PET-OMat-S (machine-learned potential) predicts that Fe4InAlB4 (space group Cmmm, orthorhombic) (remark: not the ground state) has a bulk elastic modulus of 182 GPa.
r²SCAN gives TaNb5P6 (space group Cm) a lattice parameter along the a axis of 11.91 Å, a unit-cell edge length b of 3.334 Å, a unit cell dimension c of 10.01 Å, a mass per unit volume of 7.233 g cm⁻³, a mean nearest-neighbour distance of 2.536 Å and a β (conventional cell) of 106.2 deg.
MACE-MPA-0 (machine-learned potential) predicts that LuFeBC (space group P4mm, tetragonal) has a V/N of 11.7 A^3/atom.
optB86b-vdW gives B2 MnPt (space group Pm-3m) (remark: not the ground state) a V/N of 14.9 A^3/atom. Measurements on MnPt (P4/mmm) find a volume of 13.79 Å³/atom (diffraction).
GGA-PBEsol gives cubic HfO2 a lattice parameter along the a axis of 5.021 Å, a mass per unit volume of 11.05 g cm⁻³, a mean nearest-neighbour distance of 2.174 Å and a minimum pair distance r_min around Hf sites of 2.174 Å. Measurements on HfO2 (Fm-3m) find a = 5.12 Å (fluorite) and a density of 10.43 g/cm³ (cubic).
MACE-MPA-0 (machine-learned potential) gives Cd3S2Se (space group I-4m2) (remark: without LO-TO splitting) an ω_max(Γ) of 258 1/cm.
PBE0@PBE gives ordered In1.5Ga0.5O3 (space group R3, rhombohedral) (+3% biaxial strain in the (0001) plane) a theoretical direct band gap of 3.082 eV.
PBE+U predicts that Mn3VTaO9 (space group P2_1, monoclinic) has a formation energy per atom of -2.35 eV/atom.
GGA-PBE gives WFeCo2P2 (space group Pmc2_1, orthorhombic) (-1.5% biaxial strain in the (001) plane) a density of states N(E) averaged over approximately EF ± 0.4 eV of 0.726 states/eV per atom, a spin polarization P close to the Fermi level of -10.86 %, a maximum atom-resolved spin moment of 1.982 μ_B and a mean in-plane stress σ∥ (positive = tensile) of -5.749 GPa.
GGA-PBE predicts that tetragonal WSi2 (-2% biaxial strain in the (001) plane) has a V/N of 13.2 A^3/atom. In experiments on unstrained WSi2 (I4/mmm), the volume is 13.48 Å³/atom (diffraction).
GGA-PBE gives CuMnSb (space group I-4m2, tetragonal) (-1% biaxial strain in the (001) plane) a strain perpendicular to the (001) plane of 1.269 %.
r²SCAN predicts that ordered PbS0.25Se0.75 (space group Pmmm, orthorhombic) has a theoretical bandgap energy of 0.59 eV.